DFT results

In2AgLa3Se8 (No. 26) was studied in r2SCAN meta-GGA, where its magnetic moment per atom equals 0.0 Bohr magnetons per atom. Within r2SCAN meta-GGA, SiSeS (I-42d) is found to have a magnetic moment per atom of 0.0 Bohr magnetons per atom. MoCu2O4 (No. 122) was studied in r²SCAN+U, where its magnetic moment per atom equals 0.0 Bohr magnetons per atom. Within r2SCAN meta-GGA, ThSn4 (P4/mmm) is found to have a magnetic moment per atom of 0.0 Bohr magnetons per atom. Ca3GeSe4 (No. 123) was studied in r²SCAN+rVV10, where its magnetic moment per atom equals 0.0 Bohr magnetons per atom. Within r2SCAN meta-GGA, CaSr2SbO6 (No. 14) (remark: the magnetic order is undecided) is found to have a magnetic moment per atom of 0.1 Bohr magnetons per atom. TiZr2S3Br3 (No. 59) was studied in r²SCAN+rVV10, where its magnetic moment per atom equals 0.0 Bohr magnetons per atom. NaAgAs2 (Pna21) was studied in r2SCAN meta-GGA, where its magnetic moment per atom equals 0.0 Bohr magnetons per atom. π-gadolinium orthoborate (No. 15) was studied in r2SCAN meta-GGA (remark: the magnetic order is undecided), where its magnetic moment per atom equals 0.0 Bohr magnetons per atom. When it is measured, the saturation moment per atom is 1.32 μB (powder, 2 K, magnetisation saturated in 9 T). zinc blende ZnO was studied in r2SCAN meta-GGA, where its magnetic moment per atom equals 0.0 Bohr magnetons per atom. Experiment gives ZnO (P63mc) a saturation moment per atom of 0.0045 μB (298 K, defect-induced magnetism, 480 nm thick film, maximum versus thickness; bulk is diamagnetic, SQUID magnetometry). ordered Ta0.5Nb0.5N (No. 6) was studied in r2SCAN meta-GGA, where its magnetic moment per atom equals 0.0 Bohr magnetons per atom. Mn4Dy3CaB16 (No. 6) was studied in r2SCAN meta-GGA (remark: 4f moments left out), where its magnetic moment per atom equals 0.0 Bohr magnetons per atom.